Simulation summary

Within RPBE, CoLi3MnNiO6 (space group C2) is found to have an energy of formation of -1.45 eV/atom.
Measurements on BaO3Zr (Pm-3m) find a formation enthalpy of -1780 kJ/mol (298 K, Barin's thermochemical tables). Within vdW-DF3-opt2, cubic BaO3Zr (space group Pm-3m) is found to have an energy of formation of -3.55 eV/atom.
Cs4GeP4Se12 (space group Pca2_1) was studied in optB86b-vdW, where its energy of formation equals -0.58 eV/atom.
As measured, CN2Sr (phase not stated) has a formation enthalpy of -72.5 kcal/mol (298 K). beta-CN2Sr (space group R-3m) was studied in RPBE, where its energy of formation equals -0.77 eV/atom.
Experimentally, P2SiZn (I-42d) has a formation enthalpy of -123.9 kJ/mol. Within revPBE+D3, chalcopyrite P2SiZn (space group I-42d) is found to have an energy of formation of -0.29 eV/atom.
In the lab, MnS (Fm-3m) shows a formation enthalpy of -213.8 kJ/mol (alabandite, 298.15 K). Within HSEsol, rocksalt MnS is found to have an energy of formation of -1.20 eV/atom.
As measured, Co2SnTi (Fm-3m) has a formation enthalpy of -154 kJ/mol (powder, 298 K, high-temperature direct synthesis calorimetry). Within HSE06, corrected for spin-orbit coupling, Heusler Co2SnTi (space group Fm-3m) is found to have an energy of formation of -0.42 eV/atom.
Experiment gives NiSi (Pnma) a formation enthalpy of -86.3 kJ/mol. MnP-type NiSi (space group Pnma) was studied in r2SCAN0, where its energy of formation equals -0.45 eV/atom.